Computed values

In the lab, ZrTiO4 (orthorhombic alpha-PbO2 type, disordered, Pbcn) shows a formation enthalpy of -2015 kJ/mol (powder, 298 K, oxide-melt solution calorimetry with tabulated oxide enthalpies). Within r²SCAN+rVV10, ordered Zr0.5Ti0.5O2 (Pc) is found to have a heat of formation of -3.58 eV per atom.
Rh6VO4(PO4)5 (Imm2) was studied in r2SCAN meta-GGA, where its heat of formation equals -1.74 eV per atom.
NaLiBaMgP2 (Pmc21) was studied in r2SCAN meta-GGA, where its heat of formation equals -0.93 eV per atom.
Within r2SCAN meta-GGA, La3Rh2As2O4 (I4/mmm) is found to have a heat of formation of -2.55 eV per atom.
BaCu3Au2 (P6/mmm) was studied in r2SCAN meta-GGA, where its heat of formation equals -0.24 eV per atom.
seleninyl fluoride (Pca21) was studied in r²SCAN+D4, where its heat of formation equals -1.47 eV per atom.
Ag2BeSiO4 (Pc) was studied in r2SCAN meta-GGA, where its heat of formation equals -1.93 eV per atom.
Within HSEsol, PbBi2S4 (Pnma) is found to have a heat of formation of -0.43 eV per atom.